Simulation summary

1. gamma-gallium monoselenide, +1% biaxial strain in the (0001) plane: optB88-vdW volume 26 Å³ per atom [experimental value: unstrained GaSe (P63/mmc): volume 24.24 Å³/atom (diffraction)]
2. filled skutterudite YOs₄P₁₂: MACE-MPA-0 (machine-learned potential) lowest optical phonon at the zone centre (negative if imaginary) 32.23 cm⁻¹
3. trigonal GaSbBr [P-3m1, trigonal], on the lattice of GaSbI: vdW-DF-C09 density of states within about 0.2 eV of the Fermi level 0.483 states/eV per atom
4. tetragonal TlInSSe [P4/mmm, tetragonal], at 1 GPa: DFT (PBE) density of states within about 0.2 eV of the Fermi level 0.484 states/eV per atom, mean Fermi velocity 7.419 10⁵ m/s
5. Au3In3N2P2 [P4mm]: DFT (PBE) volume 20 Å³ per atom
6. trigonal titanium(IV) oxide [P3₁21, trigonal]: DFT (PBEsol) formation energy -3.0 eV per atom [experimental value: TiO2 (phase not stated): formation enthalpy -944.7 kJ/mol (298 K)]
7. rhombohedral SiGe [R-3m, rhombohedral]: DFT (PBE) volume 22 Å³ per atom
8. Al₂BN₃, free-standing 2D crystal, -2% biaxial strain in its plane: DFT (PBEsol) electron affinity 2.0 eV